cubic perovskite BaIrO3; PBE (remark: doubtful); magnetization M: 0.15 μ_B/atom [lab value: BaIrO3 (9-layer polytype, C2/m): saturation moment per atom = 0.006 μB (5 K, magnetisation)]
WMoTe4 in P-3m1; AM05 (remark: doubtful: it includes the strain energy of another functional's geometry); heat of formation: -0.14 eV/atom
H2SeO4 in P2_12_12_1, orthorhombic, +0.5% strain applied along the [010] axis; rev-vdW-DF2; mean atomic volume: 11.3 Å³/atom [lab value: unstrained H2SeO4 (P212121): volume = 11.54 Å³/atom (diffraction)]
MgS in P6_3mc, hexagonal; PBE+D3(BJ); theoretical energy gap: 3.56 eV
Cd2SiO4 in Pbam, orthorhombic; PBEsol (remark: doubtful: it includes the strain energy of another functional's geometry); heat of formation: -1.75 eV/atom
GeSi6 in R3m, rhombohedral; PBE; a: 3.893 Å; lattice constant c: 66.70 Å; ρ_calc: 2.745 g/cm3; ⟨d_NN⟩: 2.374 Å; smallest first-neighbour distance of germanium: 2.396 Å; longest Ge–neighbour distance in the first coordination sphere: 2.425 Å
HfTa3Cr2C6 in C2, monoclinic, (001)-layered antiferromagnetic order; PBE; N(E) within ~0.4 eV of E_F: 0.406 states/eV per atom; maximum local spin moment: 1.832 μB
InAlP2 in P3m1, P3m1 order with 33% unlike pairs; MS2; relative energy taking the P3m1 atomic ordering with 17% unlike-species pairs as zero: -1.766 meV per atom
Au2Ge2Se5 in P-3m1; PET-OMat-S (machine-learned potential); mean atomic volume: 21.6 Å³/atom
gamma-HMnO2 in P21/c, +1.5% shear strain between [100] and [010]; PBEsol; magnetization M: 0.00 μ_B/atom
Cd2TiSnO6 in R3, +1.6% biaxial strain in the (0001) plane; r2SCAN; mean atomic volume: 12.7 Å³/atom
Sc5In2N7 in I4/mmm, tetragonal, +1% biaxial strain parallel to (110); PBE; a: 3.234 Å; lattice constant c: 32.56 Å; ρ_calc: 5.389 g/cm3; ⟨d_NN⟩: 2.256 Å; smallest first-neighbour distance of indium: 2.268 Å; longest In–neighbour distance in the first coordination sphere: 2.402 Å